## Mo4SSe7 [Cm]
PBE+D3(BJ) results
cell parameter a: 25.95 Å
lattice parameter b: 3.261 Å
lattice parameter c: 5.647 Å

## SnGeSe2 [Pmn2_1], As replacing Se (next to 3 Ge), on 1 of 16 sublattice sites
rVV10 results
cell parameter a: 4.075 Å
lattice parameter b: 11.58 Å
lattice parameter c: 4.535 Å
avg. dopant–NN distance (3 neighbors): 2.617 Å
change in cell volume per atom: -0.779 %

## In4Ga4As7P [Pm]
PET-OMAD-S+D3(BJ) (machine-learned potential) results
volume: 24 A^3/atom

## InAs, (10-10) film, about 8 Å thick
PW91 results
ionization energy: 5.0 eV

## cadmium mercury sulfide (CdHgS2) [R3m], (11-20) surface, 8.3 Å thick
PBEsol results
ionization energy: 5.8 eV

## B2 AlRh [Pm-3m]
r2SCAN results
cell parameter a: 2.977 Å
crystallographic density Dx: 8.171 g/cc
average nearest-neighbor distance ⟨dNN⟩: 2.579 Å
average distance d_avg from Rh to the 8 nearest atoms: 2.579 Å
experimental value: a = 2.986 Å (CsCl type), density = 8.1 g/cm³ (X-ray)

## zinc blende SiGe [F-43m]
r2SCAN results
isotropic shear modulus μ (Hill approximation): 65.52 GPa
modulus of elasticity (Hill average): 156.6 GPa
Hill-averaged Poisson ratio: 0.195
aggregate compressional wave velocity VP: 6.641 km s⁻¹
speed of sound (shear waves, polycrystal): 4.088 km s⁻¹
elastic-constant Debye temperature TD: 484.2 K

## Ru-Ir compound Ru2Ir [P-3m1], (0001) surface, 19.7 Å thick
WC results
density of electronic states g(E) within roughly 0.2 eV on either side of the Fermi level: 1.103 states/eV per atom

## α-PbO2-type GeO2(100) surface [Pbcn], 6.5 Å thick
HSE06@PBE results
computed band gap Eg: 3.7 eV
experimental value: bulk GeO2 (rutile, P42/mnm): band gap = 4.68 eV (10 K, optical absorption)

## ZrSiC2 [Pmc2_1]
PET-MAD-S 1.6 (machine-learned potential) results
lowest ω_opt(Γ) (< 0 if imaginary): 118.3 cm^-1

## niobium nitride (NbN) [I4_1md], (110) surface, 7.1 Å thick
HSE06@PBE results
ionization energy: 2.7 eV

## antifluorite Na2Se(110) surface, 9.7 Å thick
PBEsol results
remark: doubtful: it includes the strain energy of another functional's geometry
surface energy: 0.4 J/m²